Simulation summary

YCuMg3S5 (C2/m) by HSE06 -> theoretical band-gap energy 2.39 eV
Bi23MoSe30S6 (Cm) by HSE06 -> theoretical band-gap energy 0.36 eV
Mg3Hf5O13 (P-1) by HSE06 -> theoretical band-gap energy 6.09 eV
AgIn7Ge7O24(SO4) (P1) by HSE06 -> theoretical band-gap energy 1.59 eV
Nb2KrF12 (C2/m) by r2SCAN+rVV10 -> theoretical band-gap energy 3.89 eV
bulk Janus 3R-molybdenum sulfoselenide by DD-r2SCANH with spin-orbit coupling -> theoretical band-gap energy 1.29 eV; vs experiment: MoSeS (P3m1): optical gap = 1.68 eV (film, 1 layer, photoluminescence)
Cu15In8Al8RhS32 (P2) by r2SCANh -> theoretical band-gap energy 1.72 eV
BiAlTeO6 (P-31c) by HSE06 -> theoretical band-gap energy 3.76 eV
sodium metatantalate (R-3) by HSE06 -> theoretical band-gap energy 6.34 eV; vs experiment: NaTaO3 (perovskite, Pnma): band gap = 4.0 eV (approximate)
Tl4Sr8AlNb10ReO40 (P4/m) by r2SCANh -> theoretical band-gap energy 1.74 eV
Li6TlPb8Cl24 (C2) by HSEsol -> theoretical band-gap energy 2.63 eV
Be3N2 (Ia-3) by r2SCAN -> theoretical band-gap energy 3.99 eV; vs experiment: Be3N2 (Ia-3): band gap = 3.8 eV (film, ellipsometry)
Al5Si18C20PN4 (Pm) by DD-r2SCANH -> theoretical band-gap energy 3.07 eV
RbSr6N12 (I4/mmm) by HSE06 -> theoretical band-gap energy 0.00 eV
CdBeO2 (Pna2_1) by HSE06 -> theoretical band-gap energy 2.95 eV
Li2W5S12 (P2) by HSE06 -> theoretical band-gap energy 1.99 eV
Cu6SnWS8 (P-4m2) by r2SCAN -> theoretical band-gap energy 0.00 eV
K7In7Al2S16 (P1) by HSE06 -> theoretical band-gap energy 2.60 eV
CaYMnNbO6 (Pc) by HSE06 -> theoretical band-gap energy 3.35 eV
GeSi35C36 (P3m1) by HSE06 -> theoretical band-gap energy 2.35 eV
CaRhGe3 (Pm-3n) by PBEsol -> theoretical band-gap energy 0.00 eV
stishovite (SiO2) (P42/mnm) by HSE06 -> theoretical band-gap energy 7.65 eV; vs experiment: optical gap = 8.75 eV (single crystal, 290 K, optical absorption threshold)
R8 Sn (R-3) by PBEsol -> theoretical band-gap energy 0.00 eV; vs experiment: Sn (α, Fd-3m): band gap = 0.0 eV (300 K)
monoclinic zirconium(IV) molybdate (C2/c) by HSE06 -> theoretical band-gap energy 4.40 eV